Simulation summary

vdW-DF-cx run on SrTiNi2Sb2 [R3m, no. 160] finished: density of states N(E) averaged over approximately EF ± 0.2 eV = 0.253 states/eV per atom
RPBE run on CaHfCd4Sb4 [P2/m, no. 10] finished: formation energy = -0.17 eV/atom
LDA run on TiNbCo4 [F-43m, no. 216] finished: volume per atom = 11.7 Å3/atom
SevenNet-0 (machine-learned potential) run on PbZrS2F2 [P4mm, no. 99] finished: G_VRH = 13.50 GPa, modulus of elasticity (Hill average) = 34.22 GPa, stiffness matrix element C11 = 103.9 GPa, stiffness matrix element C12 = 21.90 GPa, stiffness matrix element C13 = 15.65 GPa, stiffness matrix element C33 = 12.93 GPa
LAK run on HfWO5 [I4mm], at 9 GPa finished: effective mass of electrons = 0.49 m_e
r2SCAN run on GeSi3 [P-4m2] finished: lowest optical-branch frequency at the BZ center (negative for an imaginary mode) = 133.8 1/cm
LDA run on InAlP2 [R3m, no. 160], +2.4% uniaxial strain along [11-20], other dimensions held finished: calculated minimum direct band gap = 1.255 eV [expt.: In0.5Al0.5P (zincblende random alloy, F-43m): smallest direct gap 2.6 eV (film, low-temperature optical absorption)]
PBE run on cerium hexaboride [Pm-3m, no. 221] finished: calculated band gap Eg = 0.00 eV
r2SCAN run on cubic strontium nickel molybdate finished: maximum spin magnetic moment on a single atom = 1.665 Bohr magnetons [expt.: Sr2NiMoO6 (I4/m): ordered moment 1.88 μB (for Ni, 20 K, neutron powder diffraction)]
GFN1-xTB (tight binding) run on GaAlAs2 [R3m], -1.6% biaxial strain in the (0001) plane finished: volume per atom = 22.3 Å3/atom
PET-OMat-S (machine-learned potential) run on NbBSi2 [R3m, no. 160] (remark: doubtful: it relaxed to a cell whose proportions differ from the given one's by over 8%) finished: lowest optical-branch frequency at the BZ center (negative for an imaginary mode) = 154.9 1/cm
r2SCAN run on NiCu5 [C2/m, no. 12], +1% biaxial strain in the (001) plane finished: d_max from Ni to its first coordination shell = 2.541 Å, out-of-plane strain normal to (001) = -0.684 %
LDA run on NbTiS4 [P-6m2, no. 187] finished: density of states N(E) averaged over approximately EF ± 0.2 eV = 0.560 states/eV per atom
PBEsol run on PbZn2 [P63/mmc, no. 194] finished: ρ = 9.664 g/cm^3, mean distance to the closest neighbouring atom = 2.855 Å, a = 5.382 Å, unit-cell edge length c = 9.261 Å, mean Pb-site bond distance (CN = 16) = 3.248 Å
PBE+D3(BJ) run on 1T-HfSe2 [P-3m1] finished: stiffness matrix element C33 = 46.73 GPa, stiffness matrix element C44 = 14.35 GPa, Hill-averaged Poisson ratio = 0.205
PBEsol run on La2Ru6SiGe3 [P-6m2, no. 187], -2.4% biaxial strain in the (0001) plane finished: a = 5.478 Å, unit-cell edge length c = 7.605 Å, ρ = 9.496 g/cm^3, mean distance to the closest neighbouring atom = 2.574 Å, d_min(La–first shell) = 3.163 Å, d_max from La to its first coordination shell = 3.803 Å
PBEsol run on Mg2PtPb [P63/mmc, no. 194], at 1 GPa finished: a = 4.710 Å, unit-cell edge length c = 8.384 Å, ρ = 9.298 g/cm^3, mean distance to the closest neighbouring atom = 2.715 Å, d_min(Mg–first shell) = 2.714 Å, d_max from Mg to its first coordination shell = 3.095 Å
r2SCAN run on Ta2VC3 [P-3m1, no. 164] finished: formation energy = -0.65 eV/atom
PBEsol run on PbHgS2 [R-3m, no. 166] finished: volume per atom = 22.9 Å3/atom
PBEsol run on zirconium(III) nitride [P63/mmc, no. 194], -1.5% biaxial strain in the (0001) plane finished: volume per atom = 11.5 Å3/atom [expt.: unstrained ZrN (Fm-3m): volume 11.99 Å³/atom (diffraction)]
AM05 run on MoSi2-type Hf2Cu finished: volume per atom = 17.9 Å3/atom [expt.: volume 18.64 Å³/atom (diffraction)]
LDA run on MoZrSe2Te2, freestanding sheet finished: density of states N(E) averaged over approximately EF ± 0.2 eV = 0.624 states/eV per atom, maximum spin magnetic moment on a single atom = 0.000 Bohr magnetons
LAK run on SnBiSbSe4, freestanding sheet (remark: doubtful) finished: ionization energy = 5.76 eV
LDA run on Cu2Ni3Sn2 [Cm, no. 8], +2.4% biaxial strain in the (100) plane finished: density of states N(E) averaged over approximately EF ± 0.2 eV = 0.626 states/eV per atom